| crystal | symmetry | case | functional | remark | net spin moment [μB/atom] | expt. |
|---|---|---|---|---|---|---|
| NiRhF₆ | P312 | - | TPSS | - | 0.4 | - |
| Mn₅In | Cmmm | -1% uniaxial strain along [010] | PBEsol | - | 0.5 | - |
| HfTaV₂O₆ | R3 | at 5 GPa | PBEsol | - | 0.1 | - |
| Mn₃IrRhSe₈ | Cm | at 2 GPa | vdW-DF | not the ground state | 0.8 | - |
| CrCoNi₆ | I4/mmm | - | PBEsol | - | 0.4 | - |
| TiAlO₃ | R3̄ | +1.5% biaxial strain in the (0001) plane | mBEEF | - | 0.2 | - |
| Co₃Ni₂Cu₂ | R3m | at 6 GPa | PBEsol | - | 0.8 | - |
| Ca2CoCuO4 | Immm | Immm order with 50% unlike pairs | BEEF-vdW | - | 0.3 | - |
| NbFeBC | P4/nmm | - | PBEsol | - | 0.4 | - |
| L12 FePd₃ | - | at 2.5 GPa | WC | - | 1.1 | FePd3 (Pm-3m) at ambient pressure: saturation moment per atom = 1.1 μB (magnetic induction) |
| Nb₄ZrFe₅ | P4/mmm | at 6 GPa | WC | - | 0.4 | - |
| TiCoBi | F-43m | on the lattice of TiCoSb | LDA | - | 0.0 | - |
| MnB | Cmcm | +0.8% biaxial strain in the (010) plane | LDA | doubtful: the pseudopotential, basis or grid may have caused an error | 0.9 | unstrained MnB (Cmcm): saturation moment per atom = 0.77 μB (10 K, vibrating-sample magnetometry) |
| Heusler FeCo₂Ge | - | -3% biaxial strain in the (110) plane, other dimensions held | PBEsol | - | 1.3 | unstrained FeCo2Ge (full-Heusler, Fm-3m): saturation moment per atom = 1.385 μB |
| USSe | Pnma | +1.5% uniaxial strain along [100] | HSE06 | - | 0.7 | unstrained USSe (PbCl2 type, Pnma): saturation moment per atom = 0.333 μB |
| MnBPb | P2₁/m | spins parallel | HSE06 | - | 1.2 | - |
| Fe14AlSn | Cmmm | +2% biaxial strain in the (010) plane | PBEsol | - | 1.9 | - |
| TiVPt₂Se₈ | P2/m | - | r2SCAN+rVV10 | - | 0.1 | - |
| Mn2Mo2Cr3Ru | Pmmm | - | WC | doubtful | 0.4 | - |
| URuIn₅ | P4/mmm | - | PBEsol+SOC | not the ground state | 0.3 | - |
| NiAgPd₂Au₂ | P3m1 | - | PBEsol | - | 0.1 | - |
| FeCo7 | P-6m2 | - | r2SCAN | - | 1.9 | - |
| CaCu5-type YCo₅ | - | - | PBEsol | - | 1.1 | saturation moment per atom = 1.35 μB |
| CoNi4Ru2Al4 | P3m1 | - | PBEsol | - | 0.1 | - |
| PbCa2CuSi2O8 | P-3m1 | - | HSE06 | - | 0.1 | - |
| Ta₂Ag₉Ni | P4/mmm | - | r2SCAN+rVV10 | - | 0.4 | - |
| Ni | R3̄m | - | PBEsol+SOC | - | 0.6 | Ni (Fm-3m): saturation moment per atom = 0.6 μB (bulk) |
| Mn₆CN₂ | P3̄1m | at 5 GPa | r2SCAN | - | 1.6 | - |
| TiVCr₂N₄ | Pm | - | r2SCAN | - | 0.9 | - |
| U2CoPtGa | Pmc21 | - | LDA | - | 0.0 | - |
| C₈H₁₂Cl₄N₄O₂V₂ | P1̄ | - | r2SCAN+rVV10 | - | 0.1 | - |
| TaMn2In | P4/mmm | spins ferromagnetic | WC | - | 0.6 | - |